{"formula": "WTeSe", "case": "2D form, isotropic in-plane strain of +0.75%", "xc": "HSE03", "calculated band gap [eV]": 1.70}
{"formula": "moganite (SiO2)", "sg": "C2/c", "case": "+2% uniaxial strain along [001], other dimensions held", "xc": "PBEsol", "strain energy E_s [meV atom⁻¹]": 0.487, "uniaxial tensile stress (negative in compression) [GPa]": 1.023}
{"formula": "Al2O3", "sg": "Pnnm", "xc": "HSE06@PBE", "calculated band gap [eV]": 5.14, "lab value": "Al2O3 (phase not stated): band gap = 8.8 eV (approximate)"}
{"formula": "Co2PtPd3Ni6", "sg": "Pmm2", "xc": "PBE", "total magnetic moment per atom [μB per atom]": 0.78}
{"formula": "TiSnBa2O6", "sg": "P4/mmm", "case": "+4.5% biaxial strain parallel to (001)", "xc": "PBE", "average volume per atom [A^3/atom]": 14.8}
{"formula": "gray tin (tin)", "xc": "r2SCAN+D3(BJ)", "mean density of states in a window of roughly ±0.2 eV centred on E_F [states/eV per atom]": 0.025}
{"formula": "AlInZnO4", "sg": "Imma", "xc": "r2SCAN", "G_H [GPa]": 83.42, "VRH-averaged elastic modulus E [GPa]": 215.9, "ν_H": 0.294, "longitudinal wave speed c_L in a polycrystal [km s⁻¹]": 7.013, "v_t (polycrystal) [km s⁻¹]": 3.787}
{"formula": "HfZrTiSe6", "case": "sheet, -2.4% biaxial strain in its plane", "xc": "PBE", "mean density of states in a window of roughly ±0.2 eV centred on E_F [states/eV per atom]": 0.184, "strain energy E_s [meV atom⁻¹]": 12.25, "average in-plane stress (tensile positive) [N/m]": -1.922}
{"formula": "ordered In0.25Ga0.75Te0.5Se0.5", "sg": "P3m1", "case": "-0.8% biaxial strain parallel to (0001)", "xc": "PBE+D3(BJ)", "calculated min. direct gap [eV]": 0.490}
{"formula": "ordered Hf0.5Zr0.5N", "sg": "Fdd2", "xc": "PBE+rVV10L", "remark": "doubtful: it includes the strain energy of another functional's geometry", "formation energy per atom [eV per atom]": -1.82}
{"formula": "PtSn2S6", "sg": "P-3m1", "xc": "GLLB-SC", "remark": "doubtful", "hole eff. mass (directional harmonic avg.) [mₑ]": 1.480}
{"formula": "GeSSe", "case": "2D form", "xc": "PBEsol", "mean NN distance [Å]": 2.464, "thickness t measured between outermost atomic centres [Å]": 2.904, "unit cell dimension a [Å]": 3.479, "mean distance d_avg of the 6 nearest atoms from the Ge site [Å]": 2.479}
{"formula": "ordered Na3OBr0.5I0.5", "sg": "P4/mmm", "case": "+1% equibiaxial strain in (100), other strain components zero", "xc": "PBE", "average electron effective mass [mₑ]": 0.29}
{"formula": "gallium(II) selenide", "sg": "P-6m2", "xc": "PET-MAD-S 1.6+D3(BJ) (machine-learned potential)", "bulk modulus B_0 [GPa]": 32, "lab value": "bulk modulus = 35.5 GPa (synchrotron X-ray diffraction in a diamond anvil cell)"}
{"formula": "ordered LiTa0.5Nb0.5O3", "sg": "Pmm2", "xc": "LDA", "hole eff. mass (directional harmonic avg.) [mₑ]": 1.614}
{"formula": "magnesium tetrahydroaluminate", "case": "2D form, isotropic in-plane strain of +0.5%", "xc": "HSE06", "electron affinity [eV]": 2.74}